At the SevenNet-l3i5 (machine-learned potential) level, monoclinic ordered CuHf1.5Zr0.5 (space group Cm) (remark: doubtful: it relaxed to a cell whose proportions differ from the given one's by over 8%) shows a Hill shear modulus of 21.68 GPa, an E_VRH of 60.56 GPa, a frequency of the highest optical mode at Γ in the computed cell of 190.0 cm⁻¹ and an E_mix (ref. CuZr2 and CuHf2, both C2/m) of 4.491 meV atom⁻¹.
At the PET-MAD-S 1.6 (machine-learned potential) level, Al12As9Sb2P (space group Pm) shows a Hill shear modulus of 38.20 GPa, an E_VRH of 95.76 GPa, a frequency of the highest optical mode at Γ in the computed cell of 398.7 cm⁻¹ and an E_mix (ref. Al4As3Sb and Al4As3P, both Pmm2) of 5.842 meV atom⁻¹.
At the MACE-MPA-0 (machine-learned potential) level, orthorhombic Ba2SrHf2TiO9 (space group Cmmm) shows a Hill shear modulus of 97.52 GPa, an E_VRH of 243.8 GPa, a frequency of the highest optical mode at Γ in the computed cell of 770.5 cm⁻¹, a Poisson's ratio (Voigt–Reuss–Hill average) of 0.250, a longitudinal acoustic velocity (polycrystalline average) of 6.380 km/s and a transverse elastic wave velocity in the polycrystal of 3.683 km/s.
According to SevenNet-0 (machine-learned potential), orthorhombic CoNi2Cu (space group Pmm2) has a Hill shear modulus of 58.73 GPa, an E_VRH of 159.8 GPa, a Poisson's ratio (Voigt–Reuss–Hill average) of 0.360, a longitudinal acoustic velocity (polycrystalline average) of 5.484 km/s, a transverse elastic wave velocity in the polycrystal of 2.562 km/s and a Θ_D (elastic) of 384.6 K.
According to SevenNet-l3i5 (machine-learned potential), orthorhombic ordered AlP0.25As0.75 (space group Amm2) has a Hill shear modulus of 32.78 GPa, an E_VRH of 85.34 GPa, a frequency of the highest optical mode at Γ in the computed cell of 390.1 cm⁻¹, a Poisson's ratio (Voigt–Reuss–Hill average) of 0.301, a hardness (Vickers, empirical estimate) of 4.950 GPa and a longitudinal acoustic velocity (polycrystalline average) of 5.893 km/s.
At the PET-OMAD-S (machine-learned potential) level, Mg2Cd2HgSSe4 (space group Pm) shows a Hill shear modulus of 13.79 GPa, an E_VRH of 37.90 GPa, a frequency of the highest optical mode at Γ in the computed cell of 337.9 cm⁻¹, an E_mix (ref. Cd4HgSSe4 and Mg4HgSSe4, both R3m) of 0.967 meV atom⁻¹, a Poisson's ratio (Voigt–Reuss–Hill average) of 0.374 and a longitudinal acoustic velocity (polycrystalline average) of 3.666 km/s.
According to rigid-ion Morse (force field), tetragonal Ba3SnO5 (space group I4/mcm) has a Hill shear modulus of 30.52 GPa, an E_VRH of 76.59 GPa, a C11 of 81.24 GPa, a C12 of 27.04 GPa, a C13 of 40.46 GPa and a C33 of 96.23 GPa.
According to SevenNet-0 (machine-learned potential), orthorhombic TiRuGe2O8 (space group Imm2) has a Hill shear modulus of 89.33 GPa, an E_VRH of 233.2 GPa, a frequency of the highest optical mode at Γ in the computed cell of 735.7 cm⁻¹, an E_mix (ref. TiRu3O8 and TiGe3O8, both Immm) of 32.95 meV atom⁻¹, a Poisson's ratio (Voigt–Reuss–Hill average) of 0.305 and a longitudinal acoustic velocity (polycrystalline average) of 7.510 km/s.
According to MACE-MPA-0 (machine-learned potential), RuIrCo (space group Imm2) has a Hill shear modulus of 175.6 GPa, an E_VRH of 439.3 GPa, a Poisson's ratio (Voigt–Reuss–Hill average) of 0.251, a longitudinal acoustic velocity (polycrystalline average) of 5.977 km/s, a transverse elastic wave velocity in the polycrystal of 3.449 km/s and a Θ_D (elastic) of 482.3 K.
According to PBEsol, Pd (space group Fm-3m) has a Hill shear modulus of 51.66 GPa, an E_VRH of 143.0 GPa, a C11 of 243.7 GPa, a C12 of 186.7 GPa, a C44 of 76.85 GPa and a Poisson's ratio (Voigt–Reuss–Hill average) of 0.384. As measured, Pd (Fm-3m) has a shear modulus of 44.1 GPa (polycrystal, 293 K), a Young's modulus of 112 GPa, a C11 of 234.1 GPa (fcc, 0 K), a C12 of 176.04 GPa (single crystal, 300 K), a C44 of 71.73 GPa (fcc, single crystal, 300 K, adiabatic) and a Poisson's ratio of 0.374.
At the Stillinger-Weber (force field) level, trigonal Hg3Zn3Se3TeS2 (space group P31m) shows a Hill shear modulus of 25.29 GPa, an E_VRH of 67.21 GPa, a frequency of the highest optical mode at Γ in the computed cell of 419.1 cm⁻¹, an E_mix (ref. HgZnSeTe and HgZnSeS, both P3m1) of -5.420 meV atom⁻¹, a Poisson's ratio (Voigt–Reuss–Hill average) of 0.329 and a longitudinal acoustic velocity (polycrystalline average) of 3.836 km/s.
At the LDA level, ZnCdIn4O8 (space group F-43m) shows a Hill shear modulus of 51.13 GPa, an E_VRH of 138.2 GPa, a frequency of the highest optical mode at Γ in the computed cell of 629.6 cm⁻¹, an E_mix (ref. CdIn2O4 and ZnIn2O4, both Fd-3m) of 12.30 meV atom⁻¹, a Poisson's ratio (Voigt–Reuss–Hill average) of 0.351 and a longitudinal acoustic velocity (polycrystalline average) of 5.673 km/s.
At the MACE-MPA-0+D3(BJ) (machine-learned potential) level, orthorhombic ordered Cd0.25Mg0.25Zn0.5O (space group Amm2) shows a Hill shear modulus of 23.69 GPa, an E_VRH of 65.95 GPa, a frequency of the highest optical mode at Γ in the computed cell of 565.0 cm⁻¹, an E_mix (ref. CdZn3O4 and CdMg3O4, both Amm2) of -1.573 meV atom⁻¹, a Poisson's ratio (Voigt–Reuss–Hill average) of 0.392 and a longitudinal acoustic velocity (polycrystalline average) of 5.156 km/s.
According to PET-OMat-S (machine-learned potential), monoclinic HfTi5N6 (space group P2/m) has a Hill shear modulus of 150.6 GPa, an E_VRH of 379.4 GPa and a Poisson's ratio (Voigt–Reuss–Hill average) of 0.260.
At the PET-OMAD-S (machine-learned potential) level, cubic Hf4C3N (space group Pm-3m) shows a Hill shear modulus of 172.1 GPa, an E_VRH of 416.8 GPa, an E_mix (ref. HfN and HfC, both Fm-3m) of -65.21 meV atom⁻¹, a Poisson's ratio (Voigt–Reuss–Hill average) of 0.211, a longitudinal acoustic velocity (polycrystalline average) of 5.966 km/s and a transverse elastic wave velocity in the polycrystal of 3.610 km/s.
At the PET-MAD-S 1.6 (machine-learned potential) level, monoclinic La4N3H3 (space group P2/m) shows a Hill shear modulus of 32.10 GPa, an E_VRH of 84.12 GPa and a frequency of the highest optical mode at Γ in the computed cell of 957.4 cm⁻¹.
According to PET-MAD-S 1.6 (machine-learned potential), monoclinic Ta2Nb2P3N (space group C2) has a Hill shear modulus of 129.0 GPa, an E_VRH of 319.5 GPa, a frequency of the highest optical mode at Γ in the computed cell of 484.6 cm⁻¹, an E_mix (ref. TaNbP2 and TaNbN2, both Imm2) of 218.8 meV atom⁻¹, a Poisson's ratio (Voigt–Reuss–Hill average) of 0.238 and a longitudinal acoustic velocity (polycrystalline average) of 6.364 km/s.
At the PET-OMAD-S (machine-learned potential) level, tetragonal YSc2N3 (space group I4/mmm) shows a Hill shear modulus of 145.6 GPa, an E_VRH of 345.1 GPa, a C11 of 377.8 GPa, a C12 of 91.12 GPa, a C13 of 80.43 GPa and a C33 of 382.9 GPa.
At the SevenNet-l3i5 (machine-learned potential) level, monoclinic ordered Al0.5In1.5O3 (space group Cm) shows a Hill shear modulus of 29.36 GPa, an E_VRH of 81.46 GPa, a frequency of the highest optical mode at Γ in the computed cell of 672.6 cm⁻¹, an E_mix (ref. In2O3 and Al2O3, both C2/m) of 83.11 meV atom⁻¹, a Poisson's ratio (Voigt–Reuss–Hill average) of 0.387 and a longitudinal acoustic velocity (polycrystalline average) of 5.125 km/s.
According to PET-OMAD-S (machine-learned potential), orthorhombic TiSnS4 (space group Imma) has a Hill shear modulus of 26.38 GPa, an E_VRH of 65.34 GPa, a Poisson's ratio (Voigt–Reuss–Hill average) of 0.238, a longitudinal acoustic velocity (polycrystalline average) of 4.452 km/s, a transverse elastic wave velocity in the polycrystal of 2.609 km/s and a Θ_D (elastic) of 311.9 K.
At the rigid-ion Morse (force field) level, rhombohedral ordered Mg0.5Zn0.5Ge0.5Si0.5O3 (space group R3) shows a Hill shear modulus of 89.88 GPa, an E_VRH of 234.4 GPa, a C11 of 390.5 GPa, a C12 of 163.5 GPa, a C13 of 91.21 GPa and a C33 of 339.1 GPa.
At the PET-OMAD-S+D3(BJ) (machine-learned potential) level, monoclinic Bi3SbSe2Te4 (space group Cm) shows a Hill shear modulus of 20.72 GPa and an E_VRH of 53.73 GPa.
According to r2SCAN+D3(BJ), rhombohedral PI3 (space group R-3) has a Hill shear modulus of 5.55 GPa, an E_VRH of 13.47 GPa, a C11 of 18.92 GPa, a C12 of 4.61 GPa, a C13 of 3.35 GPa and a C33 of 12.21 GPa.
At the PET-OMat-S (machine-learned potential) level, Mg3ZnSe4 (space group Pm-3m) shows a Hill shear modulus of 38.95 GPa, an E_VRH of 95.53 GPa, a frequency of the highest optical mode at Γ in the computed cell of 212.8 cm⁻¹, a Poisson's ratio (Voigt–Reuss–Hill average) of 0.226, a longitudinal acoustic velocity (polycrystalline average) of 4.902 km/s and a transverse elastic wave velocity in the polycrystal of 2.916 km/s.